Computed values

| Formula | Space group | Theory | Average volume per atom [Å³/atom] | experiment |
|---|---|---|---|---|
| Hf2BeP2 | P63/mmc | DFT (r2SCAN) | 15.1 | - |
| MgCl2·2H2O | C2/m | r²SCAN+D3 | 12.2 | volume 12.65 Å³/atom (298 K, diffraction) |
| KLaVO4 | P4/nmm | r²SCAN+U | 13.9 | - |
| La2CrMoO6 | R-3 | DFT (r2SCAN) | 12.4 | - |
| Zr2Pd3GaSb | R3m | DFT (r2SCAN) | 18.8 | - |
| BiCu2I5 | Cm | r²SCAN+rVV10 | 34.5 | - |
| NaPt3B2 | P6/mmm | DFT (r2SCAN) | 14.0 | - |
| CrO(SO4) | P-1 | r²SCAN+U | 11.5 | - |
| PbLu2ZnO5 | Imm2 | r²SCANh | 13.2 | - |
| CsRb4F5 | P4/m | r²SCAN+rVV10 | 19.7 | - |
| Be2AlF7 | C2/m | DFT (r2SCAN) | 13.8 | - |
| K2SiO3 | Cmcm | r²SCAN+rVV10 | 16.2 | K2SiO3 (P21/c): volume 16.80 Å³/atom (diffraction) |
| ScMgIn | I4mm | DFT (PBEsol) | 22.1 | - |
| La2IrO6 | P21/c | DFT (r2SCAN) | 14.7 | - |
| K2Be2MnTe4 | I222 | DFT (r2SCAN) | 28.8 | - |
| TiTc2Si | Fm-3m | DFT (r2SCAN) | 13.7 | - |
| PtThF6 | I41/a | r²SCAN+rVV10 | 15.4 | - |
| CsNaMn2As2 | P4mm | DFT (r2SCAN) | 26.9 | - |
| elpasolite K2NaNiF6 | - | DFT (r2SCAN) | 13.6 | - |
| NaLi5P2 | R-3m | LAK | 13.9 | - |
| Mg2Ni5CuB | I4/mmm | DFT (r2SCAN) | 11.4 | - |
| TiAsI3Cl4 | P63mc | r²SCAN+D4 | 37.5 | - |
| CdSn2 | P6/mmm | DFT (r2SCAN) | 26.6 | - |
| PbHg2Cl6 | P-31m | r²SCAN+rVV10 | 27.6 | - |
| Ti2N2ICl | P21/m | DFT (r2SCAN) | 20.0 | - |
| CdFeO3 | R-3c | r²SCAN+U | 10.7 | - |
| La2Co5 | R-3m | DFT (r2SCAN) | 18.9 | - |
| Cd2P3Cl | C2/c | DFT (r2SCAN) | 22.6 | Cd2P3Cl (Cc): volume 22.13 Å³/atom (diffraction) |
| ZrCoP | Pnma | DFT (r2SCAN) | 13.8 | - |
| Ac4Cu3IrO12 | P2/m | DFT (r2SCAN) | 12.7 | - |
| LiScSi | F-43m | DFT (r2SCAN) | 20.6 | - |
| SrAgAs | P-6m2 | HSEsol | 24.6 | SrAgAs (P63/mmc): volume 24.55 Å³/atom (diffraction) |